DFT results

rutile SnO2 (No. 136)
functional: CHGNet 0.3.0 (machine-learned potential)
second-order elastic constant C44: 54.08 GPa
Poisson's ratio (Voigt–Reuss–Hill average): 0.334
lab value: C44 103.7 GPa (single crystal), Poisson's ratio 0.29 (298 K)

CoAg3 (R-3m)
functional: MACE-MPA-0 (machine-learned potential)
ΔHf: 0.26 eV per atom

Zn6B2C3O3 (Pmm2), at 6 GPa
functional: DFT-PBE
volume per atom: 11.2 A^3/atom

WMoS2Se2 (No. 187)
functional: rev-vdW-DF2
incompressibility: 57 GPa

Pb3ZrTi2O9 (No. 99), biaxially strained by +1% in the (001) plane
functional: SevenNet-l3i5 (machine-learned potential)
remark: doubtful: it relaxed to a cell whose proportions differ from the given one's by over 8%
E_strain: 0.727 meV per atom
average in-plane stress (tensile positive): 0.744 GPa

NbZr2O6 (No. 139), biaxially strained by +1.2% in the (110) plane
functional: DFT-PBEsol
DOS within ~0.2 eV of EF: 0.528 states/eV per atom
E_strain: 5.290 meV per atom
average in-plane stress (tensile positive): 6.736 GPa

Co2PtPd (No. 47), biaxially strained by +1.5% in the (001) plane
functional: DFT-PBEsol
largest Pd–ligand distance in the first coordination shell: 2.679 Å
lattice strain perpendicular to the (001) planes: -0.903 %

Nb8AsP7 (C2)
functional: MACE-MPA-0 (machine-learned potential)
remark: without LO-TO splitting
highest Γ-point phonon frequency: 287 cm⁻¹

MnMoB2 (I-4m2), on the lattice of WMoB2
functional: DFT-PBEsol
mean NN distance: 2.076 Å
avg. NN distance at the Mn site (7 neighbors): 2.255 Å

HfTi3O8 (No. 47)
functional: DFT-r2SCAN
length of lattice vector a: 3.034 Å
b: 6.573 Å
cell parameter along the c axis: 6.596 Å
density: 5.683 g cm⁻³
mean NN distance: 1.970 Å

LuScTa2Se8 (Cm)
functional: DFT-PBEsol
computed band gap: 0.64 eV

cubic BaTiO3 (No. 221), uniaxial strain ε = +2% along [001]
functional: MACE-MPA-0 (machine-learned potential)
volume per atom: 13.2 A^3/atom
lab value: unstrained BaTiO3 (Pm-3m): volume 12.87 Å³/atom (diffraction)

ZrWSe4 (No. 7)
functional: PET-MAD-S 1.6 (machine-learned potential)
ΔHf: -0.71 eV per atom

SiO2 (No. 33), uniaxial strain ε = +1.5% along [001]
functional: DFT-PBE
volume per atom: 15.8 A^3/atom
lab value: unstrained SiO2 (P3221): volume 13.03 Å³/atom (diffraction)

ScPdSn (No. 216)
functional: DFT-PBEsol
ΔHf: -0.85 eV per atom

delta-CsPbI3 (No. 62)
functional: DFT-PBEsol
computed band gap: 2.39 eV